DFT results

According to HISS, Se substituting for Cl in a sheet of ZrBrCl (8.33% Se) has a total spin moment per cell of 1 Bohr magnetons and a largest atomic spin magnetic moment of 0.626 Bohr magnetons.
According to HSE06, a Sr dopant on a La site (site 1 of 2) in bixbyite La2O3 (1 in 16) has a calculated largest gap near E_F of 4.909 eV and a calculated E_LUMO − E_HOMO of 0.000 eV. Measurements on La2O3 (C-form, Ia-3) find an optical gap of 5.6 eV (film, onset of strong absorption, UV absorption edge).
According to LDA, a 2D form of NiTe (R3m, No. 160) (2 layers) has a mean density of states in a window of roughly ±0.2 eV centred on E_F of 0.786 states/eV per atom.
At the r²SCAN+D4 level, a sheet of CuAsF5 (C2/c) (1 layer) (remark: not the ground state) shows a cleavage energy E_cl of 0.28 J/m².
At the r²SCAN level, a 2D form of Br6Li2Re (P-31m, No. 162) (2 layers) (remark: not the ground state) shows an E_vac − E_CBM of 4.98 eV.
At the r²SCAN level, a Ga dopant on an Al site (next to 6 Al, 1 Pt and 7 Rh) in Al6PtRh5 (C2/m, No. 12) (1 in 18) shows a mean density of states in a window of roughly ±0.4 eV centred on E_F of 0.309 states/eV per atom.
According to DD-RSH-CAM, a neutral Te-on-Hg antisite (4-fold site) in Br3Hg2Te (P21/c, No. 14) (24-atom cell) has a calculated largest gap near E_F of 2.162 eV and a calculated E_LUMO − E_HOMO of 2.162 eV. In the lab, undoped Br3Hg2Te (P21/c) shows a band gap of 2.03 eV (optical absorption edge).
At the PBEsol level, a neutral Ga-on-S antisite in GaHfS (P4/nmm, No. 129) (24-atom cell) shows a mean density of states in a window of roughly ±0.4 eV centred on E_F of 0.305 states/eV per atom.
According to MS-B86bl, a Zr dopant on a Ta site in Hf2MoSi2Ta (Pmc21, No. 26) (1 in 4) (remark: doubtful: it includes the strain energy of another functional's geometry) has a substitutional energy of 0.35 eV.
According to r²SCAN, a neutral Fe-on-Co antisite in Co2FeS4 (I41/amd, No. 141) (28-atom cell, from the pure elements) has a formation energy E_f of 0.57 eV.
At the PET-OMat-S (machine-learned potential) level, a neutral Ti-on-In antisite in InTi3 (Pm-3m, No. 221) (32-atom cell, In-rich) shows a formation energy E_f of 0.76 eV.
At the PBEsol level, CGa3NP2Si (Pm, No. 6) shows an enthalpy of formation of -0.19 eV/atom.
According to LDA, a Mn dopant on an In site (3-fold site) in In3Se4 (R-3m, No. 166) (1 in 12) has a mean density of states in a window of roughly ±0.4 eV centred on E_F of 0.171 states/eV per atom, a spin polarisation near the Fermi level of 6.71 %, a total spin moment per cell of 4.917 Bohr magnetons and a largest atomic spin magnetic moment of 4.567 Bohr magnetons.
According to HSE06, a neutral O interstitial in AtCoO6Sr (P312, No. 149) (27-atom cell) (remark: doubtful) has a calculated largest gap near E_F of 1.755 eV.
At the PBEsol level, a Sc dopant on a Cd site in chalcopyrite As2CdSi (I-42d, No. 122) (1 in 8) shows a substitutional energy of -0.49 eV.
At the r²SCAN level, a neutral O interstitial in N5TaTi2W2 (P3m1, No. 156) (40-atom cell, from the pure elements) shows a formation energy E_f of 0.11 eV.
According to LDA, the (100) AlCuNi2 surface (I4/mmm, No. 139) (5.6 Å film) (remark: doubtful: it includes the strain energy of another functional's geometry) has an E_surf of 2.37 J/m².
At the PBEsol level, Li substituting for Cu in RuCu3Al8 (Pm-3m) (1 in 6) shows a substitutional energy of 1.22 eV.
According to SCAN0, Ga2PoTe3Zn (Cm, No. 8) (remark: doubtful: it includes the strain energy of another functional's geometry) has an excess enthalpy over a mechanical mixture of Fmm2 ZnGa2Po4 and Fmm2 ZnGa2Te4 of 0.743 meV atom⁻¹.
According to PET-OMat-S (machine-learned potential), the (110) CoPt4Zn surface (P4/mmm, No. 123) (5.8 Å film) has an E_surf of 1.89 J/m².
According to SevenNet-l3i5 (machine-learned potential), the (001) CeRu4Sn6 surface (I-42m, No. 121) (14.6 Å film) has an E_surf of 1.02 J/m².
According to GAM, a Rh dopant on a Ni site in wolframite-type MoNiO4 (P2/c, No. 13) (1 in 4) (remark: not the ground state) has a total spin moment per cell of 5 Bohr magnetons and a largest atomic spin magnetic moment of 1.414 Bohr magnetons.
At the PBEsol level, the (10-11) CuPd2Sn4 surface (R-3m, No. 166) (7.4 Å film) shows a mean density of states in a window of roughly ±0.2 eV centred on E_F of 0.403 states/eV per atom.
At the r²SCAN level, a (11-20) surface slab of AsSc2Se (about 10 Å thick ({110} on the underlying cubic axes), with Bi for the outermost Sc) shows a workfunction of 3.65 eV.